{"formula": "Sn5Ge7", "sg": "P3", "case": "+1.2% shear, axes [0001] and [11-20]", "xc": "DFT (PBE)", "average distance from each atom to its closest neighbor [angstrom]": 2.598, "min. Sn–1NN distance [angstrom]": 2.630, "longest Sn–X distance (X = first-shell neighbor) [angstrom]": 2.808}
{"formula": "Cu8VO6", "sg": "P6_3cm", "xc": "PBE+U", "largest local spin magnetic moment μ_spin [μ_B]": 1.830}
{"formula": "TiPtSi", "sg": "Pnma", "case": "+2% (010) biaxial strain, out-of-plane dimension fixed", "xc": "PET-MAD-S 1.6 (machine-learned potential)", "remark": "without LO-TO splitting", "maximum zone-center phonon frequency (no LO-TO splitting) [1/cm]": 398}
{"formula": "scandium aluminate", "sg": "I4/mcm", "measured": "ScAlO3 (Pnma): volume = 9.30 Å³/atom (293 K, diffraction)", "xc": "DFT (PBEsol)", "volume per atom [Å³/atom]": 9}
{"formula": "β-silicon nitride", "case": "under biaxial strain of +1% in the (10-10) plane", "xc": "DFT (PBE)", "hole eff. mass (directional harmonic avg.) [m₀]": 0.996, "elastic strain energy [meV/atom]": 2.940, "mean biaxial stress (tension positive) [GPa]": 4.342}
{"formula": "TiWAl2Ru2", "sg": "Imm2", "xc": "MACE-MPA-0 (machine-learned potential)", "remark": "without LO-TO splitting", "maximum zone-center phonon frequency (no LO-TO splitting) [1/cm]": 433}
{"formula": "rock-salt tin(II) telluride", "sg": "Fm-3m", "case": "under biaxial strain of +1.5% in the (001) plane", "measured": "unstrained SnTe (rock salt, Fm-3m): zone-centre TO phonon = 3.2 meV (4 K)", "xc": "DFT (PBEsol)", "remark": "without LO-TO splitting", "maximum zone-center phonon frequency (no LO-TO splitting) [1/cm]": 32}
{"formula": "Ba2GaFeO4F2", "sg": "I4/mmm", "case": "on the lattice of Ba2ScGaO4F2", "xc": "DFT (PBE)", "total magnetic moment per atom [Bohr magnetons per atom]": 0.5}